Calculated properties

With PBEsol, we obtain for V_P^{0} (site 4 of 4) in CoFe3P4 (Pm, monoclinic) (32-atom supercell, elemental reference states) a ΔE_f of 3.56 eV.

Experimentally, Zn2GeO4 (R-3) has a volume of 13.41 Å³/atom (diffraction). Calculations on Zn2GeO4 (I-42d) with HSE06 yield a volume of 12.2 Å3/atom.

With rSCAN, we obtain for ZnSnSSe (R3m, rhombohedral) a hole conductivity effective mass (directional harmonic mean) of 0.419 m0.

Calculations on Zn2GaNO2 (Cmc21) with PBEsol yield a volume of 11.7 Å3/atom.

With PBEsol, we obtain for Ta_Nb in Al6MoNb (C2/m, monoclinic) (1 in every 4 substituted) a N(E) within ~0.4 eV of E_F of 0.329 states/eV per atom, a spin polarization ratio near the Fermi energy of 11.47 %, a net magnetic moment of the simulation cell (spin only) of 1.896 μ_B and a largest on-site spin moment of 0.373 μ_B.

Calculations on Sc2ZrIn (I4/mmm) with HSE06 yield a N(E) within ~0.2 eV of E_F of 1.151 states/eV per atom and a ⟨v_F⟩ of 2.606 10⁵ m/s.

With HSE06, we obtain for the (110) surface plane of Ru2Ti3 (P4/mmm, tetragonal) (6.5 Å slab) (remark: doubtful: it includes the strain energy of another functional's geometry) a surface energy σ of 2.69 J/m².

Calculations on Fe substituting for Ni (site 1 of 5) in MoMnNi14 (P4/mmm) (1 in 28) with r2SCAN yield a lattice parameter a of 4.996 angstrom, a unit cell dimension c of 7.062 angstrom, a mean dopant-site bond length (CN = 12) of 2.483 angstrom and a per-atom volume change ΔV/V_0 of 0.322 %.

With PBEsol, we obtain for PbK2SeTe (P21/m, monoclinic) a theoretical minimum vertical band gap of 1.350 eV.

Calculations on Ba2GeO4 (I4/mmm) with MACE-MPA-0 (machine-learned potential) yield a formation energy of -2.44 eV/atom.

Calculations on Pt substituting for Ti in Ti2GaC MAX phase (P63/mmc) (1 in 16) with PBEsol+DMFT yield a maximum dynamically screened moment of a d shell in the paramagnetic state of 0.092 μ_B and a maximum equal-time d-shell moment of 1.556 μ_B.

With r2SCAN, we obtain for V substituting for Mo (next to 6 Se) in NbMo3Se4Te4 (P3m1) (1 in 9) (remark: doubtful: it includes the strain energy of another functional's geometry) an energy of substitution of -0.08 eV.

Calculations on the (100) surface plane of Ge2C (I-4m2, tetragonal) (3.5 Å slab) with HSE06 yield a N(E) within ~0.2 eV of E_F of 0.214 states/eV per atom.

Calculations on HgCd5S2Se4 (P1, triclinic) with PET-OMAD-S (machine-learned potential) yield a polycrystalline shear wave velocity of 1.557 km/s and a Debye temperature derived from elastic moduli of 174.3 K.

With GAM, we obtain for As_i^{0} in Ga6NP2As3 (C2, monoclinic) (simulation box of 36 atoms) (remark: doubtful) a net magnetic moment of the simulation cell (spin only) of 0.351 μ_B and a largest on-site spin moment of 0.089 μ_B.

Calculations on VPO4F (P-1) with PBEsol yield a largest on-site spin moment of 0.898 μ_B.

With r2SCAN, we obtain for the (100) surface of MoRh4Pt4 (I4/mmm) (4.1 Å film) a WF of 5.27 eV.

With HSE06, we obtain for C_B in Ir2SrB2 (Fddd, orthorhombic) (1 in every 12 substituted) a N(E) within ~0.4 eV of E_F of 0.137 states/eV per atom.

Calculations on Mo_Te in paratellurite (tellurium(IV) oxide) (25% Mo doping) with PBEsol (remark: doubtful: differences from other cells or methods may come from unequal k-meshes, smearings or other settings) yield a largest on-site spin moment of 1.070 μ_B.

With rMS-RPBEl, we obtain for V_Ta^{0} in Mo2TaCN2 (P-6m2, hexagonal) (simulation box of 24 atoms) a N(E) within ~0.4 eV of E_F of 0.308 states/eV per atom.

With OFR2, we obtain for La2AuGa7 (P-4m2) a N(E) within ~0.4 eV of E_F of 0.300 states/eV per atom.

With HSE06, we obtain for the (100) surface plane of RhBaGe3 (I4mm, tetragonal) (11.3 Å slab) a WF of 3.55 eV.

Calculations on the (100) surface plane of RuLa6Te5 (C2/m, monoclinic) (11.0 Å slab) with r2SCAN yield a surface energy σ of 0.82 J/m².

Calculations on Fe_Ni (4-fold site) in Mo3Ni2O8 (P63mc, hexagonal) (1 in every 4 substituted) with r2SCAN (remark: doubtful: a label or description may not fit the structure that was computed) yield a N(E) within ~0.4 eV of E_F of 0.206 states/eV per atom, a spin polarization ratio near the Fermi energy of -79.10 %, a net magnetic moment of the simulation cell (spin only) of 10 μ_B and a largest on-site spin moment of 3.870 μ_B.